DFT (PBEsol) gives Ni2Fe2Pd3 in Cm, #8 an atomic volume of 12.7 Å3/atom.
In the lab, TiFeSi (Ima2) shows a volume of 13.23 Å³/atom (diffraction). MACE-MPA-0 (machine-learned potential) gives TiFeSi in Pnma, #62 an atomic volume of 13.2 Å3/atom.